Compound	Space group	System	measured	Theory	Result
HfVN2	P3m1	under +2.4% of biaxial strain in the (0001) plane	-	DFT (PBEsol)	lattice parameter a 3.004 Å; cell length c 5.232 Å
NbPS	#71	-	a = 3.438, b = 4.725, c = 11.88 Å (diffraction, on the paper's own axes)	DFT (PBE)	lattice parameter a 3.457 Å; b 4.724 Å; cell length c 11.99 Å
WSeS	P-6m2	-	-	PBE+D3(BJ)	lattice parameter a 3.215 Å; cell length c 24.94 Å
InGaTe2	I4/mcm	-	-	DFT (PBEsol)	lattice parameter a 8.252 Å; cell length c 6.680 Å